Li3Al2GaO6 [C2/m] by DFT-PBEsol → ρ 4.265 g/cc, mean nearest-neighbour (NN) spacing 1.866 Å, a 8.529 Å, lattice parameter b 4.080 Å, unit-cell parameter c 5.543 Å, cell angle beta (conventional cell) 103.9 deg
LaZnO2 [P4/mmm] by DFT-r2SCAN → ρ 7.069 g/cc, mean nearest-neighbour (NN) spacing 2.175 Å, average nearest-neighbor distance around Zn (CN = 4) 2.021 Å, average nearest-neighbor distance around La (CN = 4) 2.640 Å
Ag3TaSe4 [P-43m] by DFT-PBEsol → ρ 5.982 g/cc, mean nearest-neighbour (NN) spacing 2.516 Å, a 6.107 Å, average nearest-neighbor distance around Ag (CN = 4) 2.592 Å
HfZrTi2O8 [Pm] by DFT-PBEsol → ρ 6.433 g/cc, mean nearest-neighbour (NN) spacing 1.970 Å, a 5.621 Å, lattice parameter b 3.354 Å, unit-cell parameter c 7.197 Å, cell angle beta (conventional cell) 110.1 deg
Si5Ge3 [P-43m] by DFT-PBE → ρ 3.452 g/cc, mean nearest-neighbour (NN) spacing 2.396 Å, a 5.565 Å, average nearest-neighbor distance around Ge (CN = 4) 2.419 Å, average nearest-neighbor distance around Si (CN = 4) 2.404 Å
CuNi5O8 [F-43m] by DFT-PBEsol → ρ 6.184 g/cc, mean nearest-neighbour (NN) spacing 1.907 Å, a 8.046 Å, average nearest-neighbor distance around Ni (CN = 4) 1.912 Å, average nearest-neighbor distance around Cu (CN = 4) 1.925 Å
In3Ga2AlSb6 [Pm] by DFT (LDA) → ρ 5.569 g/cc, mean nearest-neighbour (NN) spacing 2.675 Å, a 7.680 Å, lattice parameter b 4.442 Å, unit-cell parameter c 10.85 Å, cell angle beta (conventional cell) 90.01 deg
BaSrF2I2 [Imma] by DFT-PBE → ρ 4.577 g/cc, mean nearest-neighbour (NN) spacing 2.877 Å, a 6.258 Å, lattice parameter b 6.269 Å, unit-cell parameter c 19.12 Å, average nearest-neighbor distance around Ba (CN = 4) 2.722 Å
BeCdO2 [Pmn21] by DFT-PBEsol → ρ 6.153 g/cc, mean nearest-neighbour (NN) spacing 1.789 Å, a 2.969 Å, lattice parameter b 5.996 Å, unit-cell parameter c 4.652 Å, average nearest-neighbor distance around Cd (CN = 4) 2.227 Å
Zn6TeSO4 [Cm] by DFT-PBE → ρ 5.479 g/cc, mean nearest-neighbour (NN) spacing 2.103 Å, a 6.098 Å, lattice parameter b 10.71 Å, unit-cell parameter c 5.717 Å, cell angle beta (conventional cell) 90.04 deg
In2GaAl3Sb2As4 [Cm] by DFT-r2SCAN → ρ 4.792 g/cc, mean nearest-neighbour (NN) spacing 2.519 Å, a 13.98 Å, lattice parameter b 4.230 Å, unit-cell parameter c 11.97 Å, cell angle beta (conventional cell) 115.3 deg
Li2TaNbO6 [R3] by DFT-PBEsol → ρ 6.073 g/cc, mean nearest-neighbour (NN) spacing 1.931 Å, average nearest-neighbor distance around Ta (CN = 6) 1.993 Å, average nearest-neighbor distance around Nb (CN = 6) 1.992 Å
GaAl4As4P [I-4] by DFT-PBEsol → ρ 3.775 g/cc, mean nearest-neighbour (NN) spacing 2.415 Å, a 8.908 Å, unit-cell parameter c 5.635 Å, average nearest-neighbor distance around As (CN = 4) 2.455 Å, average nearest-neighbor distance around P (CN = 4) 2.379 Å
L12 AgAu3 [Pm-3m] by DFT-PBE → ρ 16.28 g/cc, mean nearest-neighbour (NN) spacing 2.932 Å, a 4.146 Å, average nearest-neighbor distance around Au (CN = 12) 2.932 Å, average nearest-neighbor distance around Ag (CN = 12) 2.932 Å
Zn4Se3S [P-43m] by DFT-PBE → ρ 4.848 g/cc, mean nearest-neighbour (NN) spacing 2.420 Å, a 5.664 Å, average nearest-neighbor distance around S (CN = 4) 2.387 Å, average nearest-neighbor distance around Se (CN = 4) 2.475 Å
Cd4Hg2Se5S [P3m1] by DFT-PBEsol → ρ 6.367 g/cc, mean nearest-neighbour (NN) spacing 2.612 Å, a 4.282 Å, unit-cell parameter c 20.98 Å, average nearest-neighbor distance around S (CN = 4) 2.561 Å, average nearest-neighbor distance around Se (CN = 4) 2.636 Å
cubic spinel ZnIn2O4 by DFT-PBEsol → ρ 6.688 g/cc, mean nearest-neighbour (NN) spacing 2.068 Å, a 8.934 Å, average nearest-neighbor distance around Zn (CN = 4) 2.022 Å
SnHf3O8 [Immm] by DFT-PBE → ρ 8.449 g/cc, mean nearest-neighbour (NN) spacing 2.097 Å, a 6.479 Å, lattice parameter b 6.870 Å, unit-cell parameter c 6.907 Å, average nearest-neighbor distance around Hf (CN = 4) 2.101 Å
Mg2SnZnO4 [Cmmm] by DFT-r2SCAN → ρ 5.402 g/cc, mean nearest-neighbour (NN) spacing 2.186 Å, a 6.414 Å, lattice parameter b 9.060 Å, unit-cell parameter c 3.139 Å, average nearest-neighbor distance around Mg (CN = 6) 2.255 Å
B3P2N [Cmc21] by DFT-PBEsol → ρ 3.179 g/cc, mean nearest-neighbour (NN) spacing 1.708 Å, a 8.963 Å, lattice parameter b 5.146 Å, unit-cell parameter c 4.911 Å, average nearest-neighbor distance around N (CN = 4) 1.611 Å
PbHfS3 [Pnma] by DFT (LDA) → ρ 7.255 g/cc, mean nearest-neighbour (NN) spacing 2.538 Å, a 8.785 Å, lattice parameter b 3.689 Å, unit-cell parameter c 13.61 Å, average nearest-neighbor distance around Hf (CN = 6) 2.517 Å [experimental value: density = 6.84 g/cm³ (orthorhombic, X-ray density), a = 8.988, b = 3.739, c = 13.924 Å (diffraction, on the paper's own axes)]
Ni3RuAl4 [Im-3m] by DFT-PBEsol → ρ 6.589 g/cc, mean nearest-neighbour (NN) spacing 2.507 Å, a 5.790 Å, average nearest-neighbor distance around Ru (CN = 8) 2.507 Å, average nearest-neighbor distance around Ni (CN = 8) 2.507 Å
HfZr3Sn4S16 [P2/m] by DFT-r2SCAN → ρ 4.185 g/cc, mean nearest-neighbour (NN) spacing 2.557 Å, a 7.368 Å, lattice parameter b 7.344 Å, unit-cell parameter c 10.56 Å, cell angle beta (conventional cell) 90.22 deg
Nb6C5N [P-31m] by DFT-PBEsol → ρ 8.040 g/cc, mean nearest-neighbour (NN) spacing 2.212 Å, a 5.320 Å, unit-cell parameter c 5.322 Å, average nearest-neighbor distance around N (CN = 6) 2.226 Å, average nearest-neighbor distance around C (CN = 6) 2.215 Å